Computed values

Crystal, Space group, Case, Theory, Remark, Result, observed
CuNi2Sn, No. 160, biaxially strained by -2% in the (0001) plane, GGA-PBEsol, -, cell parameter a 4.078 Å; unit-cell parameter c 20.96 Å; ρ 9.892 g/cm3; average nearest-neighbour interatomic distance 2.502 Å; minimum first-shell distance around Ni 2.485 Å; largest Ni–ligand distance in the first coordination shell 2.965 Å, -
wurtzite AlSb, P63mc, at 0.5 GPa, GGA-PBE, -, cell parameter a 4.373 Å; unit-cell parameter c 7.199 Å; ρ 4.144 g/cm3; average nearest-neighbour interatomic distance 2.682 Å; minimum pair distance r_min around Al sites 2.682 Å, AlSb (F-43m) at ambient pressure: density = 4.26 g/cm³ (300 K)
BaMn4O7Sm, No. 1, -, PBE+U, -, cell parameter a 6.463 Å; b 6.485 Å; unit-cell parameter c 6.492 Å, -
As3ClI2Sn6, No. 12, at a pressure of 1.5 GPa, GGA-PBE, -, cell parameter a 7.392 Å; b 12.84 Å; unit-cell parameter c 7.837 Å; ρ 5.775 g/cm3; average nearest-neighbour interatomic distance 2.991 Å; minimum first-shell distance around As 2.882 Å, -
AlGa2InO6, No. 8, under uniaxial strain of -1% in the [001] direction, GGA-PBE, -, cell parameter a 12.65 Å; b 3.131 Å; unit-cell parameter c 5.925 Å; ρ 5.475 g/cm3; average nearest-neighbour interatomic distance 1.899 Å; minimum first-shell distance around Ga 1.841 Å, -
Rb4PtPdF12, R-3m, at 3 GPa, GGA-PBE, -, cell parameter a 5.950 Å; unit-cell parameter c 29.15 Å; ρ 4.856 g/cm3; average nearest-neighbour interatomic distance 2.178 Å; minimum first-shell distance around F 1.936 Å; largest F–ligand distance in the first coordination shell 1.966 Å, -
PtTe, No. 166, biaxially strained by +0.5% in the (0001) plane, rev-vdW-DF2, -, cell parameter a 4.006 Å; unit-cell parameter c 20.08 Å; ρ 11.52 g/cm3; average nearest-neighbour interatomic distance 2.625 Å; minimum first-shell distance around Te 2.625 Å; largest Te–ligand distance in the first coordination shell 2.625 Å, "unstrained PtTe (ZrCl-type rhombohedral, R-3m): a = 3.961, c = 19.815 Å (200 K, hexagonal setting, single crystal x-ray diffraction)"
Mn2Ti Laves phase, -, biaxially strained by +1% in the (0001) plane, GGA-PBEsol, -, cell parameter a 4.719 Å; unit-cell parameter c 7.647 Å; ρ 7.105 g/cm3; average nearest-neighbour interatomic distance 2.446 Å; minimum first-shell distance around Ti 2.729 Å; largest Ti–ligand distance in the first coordination shell 2.887 Å, "unstrained Mn2Ti (MgZn2 type, P63/mmc): a = 4.831, c = 7.939 Å (X-ray diffraction)"
Cu2NiSn, Cmcm, -0.5% biaxial strain in the (001) plane, GGA-PBE, -, cell parameter a 5.342 Å; b 9.571 Å; unit-cell parameter c 4.351 Å; ρ 9.092 g/cm3; average nearest-neighbour interatomic distance 2.586 Å; minimum first-shell distance around Ni 2.628 Å, -
MgZnO2, P3m1, -, GGA-PBEsol, -, cell parameter a 3.265 Å; unit-cell parameter c 15.42 Å; ρ 4.259 g/cm3; average nearest-neighbour interatomic distance 1.973 Å; minimum first-shell distance around Mg 1.962 Å; largest Mg–ligand distance in the first coordination shell 1.989 Å, -
NiO6Sn2Zn, No. 146, -, PBE+U, -, cell parameter a 5.347 Å; unit-cell parameter c 14.21 Å, -
AlCoCu2, No. 164, under uniaxial strain of +0.75% in the [0001] direction, GGA-PBE, -, cell parameter a 2.626 Å; unit-cell parameter c 8.434 Å; ρ 7.023 g/cm3; average nearest-neighbour interatomic distance 2.586 Å; minimum first-shell distance around Co 2.575 Å; largest Co–ligand distance in the first coordination shell 2.626 Å, -
HfO4V, No. 65, biaxially strained by -1.5% in the (001) plane, GGA-PBEsol, -, cell parameter a 6.429 Å; b 6.490 Å; unit-cell parameter c 3.119 Å; ρ 7.488 g/cm3; average nearest-neighbour interatomic distance 1.938 Å; minimum first-shell distance around V 1.883 Å, -
O3SiZn, No. 12, at a pressure of 6 GPa, GGA-PBE, -, cell parameter a 14.38 Å; b 2.752 Å; unit-cell parameter c 5.202 Å; ρ 4.681 g/cm3; average nearest-neighbour interatomic distance 1.775 Å; mean Zn-site bond distance (CN = 3) 1.923 Å, O3SiZn (amorphous) at ambient pressure: density = 3.86 g/cm³ (glass)
Al2Ni3Pt3, No. 47, biaxially strained by +1.6% in the (001) plane, GGA-PBE, -, cell parameter a 3.700 Å; b 3.899 Å; unit-cell parameter c 7.451 Å; ρ 12.60 g/cm3; average nearest-neighbour interatomic distance 2.591 Å; minimum first-shell distance around Al 2.561 Å, -
GeRu4Si3, No. 146, -, GGA-PBEsol, -, cell parameter a 6.656 Å; unit-cell parameter c 8.252 Å; ρ 8.829 g/cm3; average nearest-neighbour interatomic distance 2.395 Å; minimum first-shell distance around Si 2.386 Å; largest Si–ligand distance in the first coordination shell 2.967 Å, -
TiB, Pnma, -1% biaxial strain in the (001) plane, GGA-PBEsol, -, cell parameter a 6.000 Å; b 3.004 Å; unit-cell parameter c 4.547 Å; ρ 4.756 g/cm3; average nearest-neighbour interatomic distance 2.052 Å; minimum first-shell distance around Ti 2.314 Å, "TiB (Pnma): a = 6.14, b = 3.06, c = 4.57 Å (polycrystal, Debye-Scherrer X-ray powder diffraction, on the paper's own axes); unstrained TiB (Pnma): density = 4.57 g/cm³"
AuGaSe2, P3m1, at 2 GPa, GGA-PBE, -, cell parameter a 4.213 Å; ρ 6.869 g/cm3; average nearest-neighbour interatomic distance 2.487 Å; minimum first-shell distance around Au 2.496 Å; largest Au–ligand distance in the first coordination shell 2.496 Å; ΔV/V -4.320 %, -
r-Al2Ti, -, at a pressure of 4 GPa, GGA-PBE, -, cell parameter a 3.921 Å; unit-cell parameter c 24.04 Å; ρ 3.659 g/cm3; average nearest-neighbour interatomic distance 2.709 Å; mean Ti-site bond distance (CN = 12) 2.804 Å, "Al2Ti (I41/amd) at ambient pressure: density = 3.512 g/cm³ (X-ray density); Al2Ti (η, HfGa2 type, I41/amd) at ambient pressure: a = 3.971 Å"
Cu3In4, No. 139, -, r2SCAN meta-GGA, -, cell parameter a 3.119 Å; unit-cell parameter c 27.63 Å; ρ 8.030 g/cm3; average nearest-neighbour interatomic distance 2.753 Å; minimum first-shell distance around In 2.772 Å; largest In–ligand distance in the first coordination shell 3.577 Å, -
Ti2CN, R-3m, -, GGA-PBEsol, -, cell parameter a 3.007 Å; unit-cell parameter c 29.46 Å; ρ 5.261 g/cm3; average nearest-neighbour interatomic distance 2.114 Å, -
GeSnTe2, No. 12, -, r2SCAN meta-GGA, -, cell parameter a 22.60 Å; b 4.369 Å; unit-cell parameter c 7.654 Å; ρ 6.244 g/cm3; average nearest-neighbour interatomic distance 3.010 Å; interaxial angle β in the conventional cell 109.5 degrees, -
Cd3HgS4, No. 156, under uniaxial strain of -2% in the [11-20] direction, r2SCAN meta-GGA, -, cell parameter a 4.187 Å; unit-cell parameter c 13.64 Å; ρ 5.422 g/cm3; average nearest-neighbour interatomic distance 2.546 Å; minimum first-shell distance around Hg 2.558 Å; largest Hg–ligand distance in the first coordination shell 2.566 Å, -
cristobalite-type BO4P, No. 82, -, r2SCAN meta-GGA, -, cell parameter a 4.355 Å; unit-cell parameter c 6.661 Å; ρ 2.781 g/cm3; average nearest-neighbour interatomic distance 1.474 Å, "a = 4.338, c = 6.651 Å (tetragonal, hydrothermally grown), density = 2.807 g/cm³ (tetragonal, X-ray density, hydrothermally grown)"
CoSn2, I4/mcm, +3% biaxial strain in the (001) plane, GGA-PBEsol, -, cell parameter a 6.467 Å; unit-cell parameter c 5.311 Å; ρ 8.864 g/cm3; average nearest-neighbour interatomic distance 2.720 Å; minimum first-shell distance around Co 2.655 Å; largest Co–ligand distance in the first coordination shell 2.753 Å, "unstrained CoSn2 (tetragonal, I4/mcm): a = 6.361, c = 5.45 Å"
CoNi3Ge2Si2, Pm, -, GGA-PBE, -, cell parameter a 5.366 Å; b 3.285 Å; unit-cell parameter c 5.824 Å; ρ 7.060 g/cm3; average nearest-neighbour interatomic distance 2.315 Å; interaxial angle β in the conventional cell 90.15 degrees, -
NbRu, P4/mmm, +1.2% uniaxial strain along [110], GGA-PBEsol, -, cell parameter a 3.037 Å; unit-cell parameter c 3.355 Å; ρ 10.41 g/cm3; average nearest-neighbour interatomic distance 2.710 Å; minimum first-shell distance around Ru 2.710 Å; largest Ru–ligand distance in the first coordination shell 3.355 Å, "unstrained NbRu (β' martensite, tetragonal, P4/mmm): a = 3.106 Å (intermediate-temperature phase)"
MgCoO2, Pmmm, +2% biaxial strain in the (100) plane, DFT-LDA, -, cell parameter a 2.811 Å; b 3.029 Å; unit-cell parameter c 4.239 Å; ρ 5.301 g/cm3; average nearest-neighbour interatomic distance 2.066 Å; minimum first-shell distance around Mg 2.066 Å, -
Fe2PtRu, No. 123, -, GGA-PBEsol, not the ground state, cell parameter a 3.066 Å; unit-cell parameter c 5.493 Å; ρ 13.11 g/cm3; average nearest-neighbour interatomic distance 2.551 Å, -
GeInO7ScSi, No. 1, -, r2SCAN meta-GGA, -, cell parameter a 4.825 Å; b 5.456 Å; unit-cell parameter c 5.458 Å; ρ 4.576 g/cm3; average nearest-neighbour interatomic distance 1.753 Å, -
CaCdCl4, -, "nanosheet, in-plane uniaxial ε = +3%, ⊥ shortest lattice translation", GGA-PBE, -, cell parameter a 3.978 Å; b 7.113 Å; average nearest-neighbour interatomic distance 2.701 Å; distance between the outermost atomic planes 2.842 Å; minimum first-shell distance around Cl 2.681 Å; largest Cl–ligand distance in the first coordination shell 2.813 Å, -
GaNi3Sn, No. 166, -, GGA-PBE, -, cell parameter a 5.171 Å; unit-cell parameter c 18.65 Å, -